First-principles data

formula, symmetry, system, theory, remark, result, measured
CdHgBr4, -, sheet, PBE, -, calculated minimum direct band gap 2.270 eV, -
NiCo2CuAl2, P-4m2, -, LDA, -, density of states within about 0.4 eV of the Fermi energy 1.106 states/eV per atom; spin polarisation in the vicinity of the Fermi level -58.20 %; largest atomic spin magnetic moment 1.486 μB, -
Co4ZrCaSi4, C2/m, -1.5% [010] uniaxial strain, PBEsol, -, V/N 14 Å³/atom, -
Sr2Na5As3, I4/mmm, -, PBEsol, doubtful: the gap is so narrow that the bands may be inverted, electron effective mass m* 0.09 mₑ, -
SnBaO3, Imma, +1.6% [001] uniaxial strain, rigid-ion Morse (force field), doubtful, strain energy 2.555 meV atom⁻¹; uniaxial stress (tension positive) 3.614 GPa, -
B2 MnNi, Pm-3m, -4.5% [111] uniaxial strain, LDA, -, calculated electronic band gap 0.0 eV, "unstrained MnNi (L1_0, P4/mmm): band gap 0 eV (a metal, no gap)"
TlGeI3, Cmcm, -, PBE, doubtful, electron effective mass m* 0.33 mₑ, -
In5AlN6, Cm, at 5 GPa, GFN1-xTB (tight binding), -, V/N 16 Å³/atom, -
CaH2O2, P-3m1, -1.5% biaxial strain parallel to (0001), PBE+D3(BJ), without LO-TO splitting, ω_max(Γ) 3722 cm^-1, "unstrained CaH2O2 (portlandite, P-3m1): highest zone-centre phonon 3637 cm⁻¹ (powder, FTIR)"
cubic SrSnO3, Pm-3m, -, rigid-ion Morse (force field), -, compression modulus 155 GPa, -
In2S, Pn-3m, -, r2SCAN, -, ρ 3.234 g/cm³; average nearest-neighbor distance 2.794 angstrom; unit-cell parameter a 6.453 angstrom; mean distance d_avg of the 2 nearest atoms from the In site 2.794 angstrom, In2S (phase not stated): density 5.87 g/cm³
GaN, -, +3.6% biaxial strain parallel to (0001), GFN1-xTB (tight binding), without LO-TO splitting, ω_max(Γ) 450 cm^-1, "unstrained GaN (P63mc): highest zone-centre phonon 692 cm⁻¹ (300 K, inelastic x-ray scattering)"
ordered GaSb0.75P0.25, P-43m, with the lattice vectors of In4Sb3P, PBE, -, frequency of the lowest Γ-point optical mode (negative values denote imaginary frequencies) 66.24 cm^-1, -
ordered Hf0.75Ti0.25N, Pm-3m, -, PBE, -, V/N 11 Å³/atom, -
GaBP2, R3m, +1% [0001] uniaxial strain, PBEsol, -, strain energy 1.260 meV atom⁻¹; uniaxial stress (tension positive) 2.610 GPa, -
ordered W0.375Mo0.625N, P-3m1, -2% biaxial strain parallel to (0001), PBEsol, -, "density of states within about 0.4 eV of the Fermi energy 0.371 states/eV per atom; strain energy 21.27 meV atom⁻¹; average in-plane normal stress (+ tensile, − compressive) -17.00 GPa", -